Calculated properties

Formula & Space group & Theory & Volume [Å³/atom] & observed \\
\hline
hexagonal La$_2$ThSi$_4$ & P6/mmm, hexagonal & r2SCAN+rVV10 & 25 & - \\
tetragonal Ba$_2$CdAs$_2$ & P$\bar{4}$m2, tetragonal & GGA-PBE & 33 & Ba2CdAs2 (Cmc21): volume = 32.18 Å³/atom (150 K, diffraction) \\
PtRb₂Cl₄ & P4/mmm & r2SCAN+rVV10 & 31 & - \\
InHf2SbO8 & Pc & r²SCAN & 12 & - \\
ThCr2Si2-type KNi$_2$Se$_2$ & - & GGA-PBE & 21 & volume = 20.49 Å³/atom (300 K, diffraction) \\
Ga2PTe & R3m & r2SCAN+rVV10 & 25 & - \\
orthorhombic HoRhZn & Pnma, orthorhombic & r²SCAN & 18 & - \\
β1-ThK$_{2}$F$_{6}$ & - & r²SCAN & 16 & - \\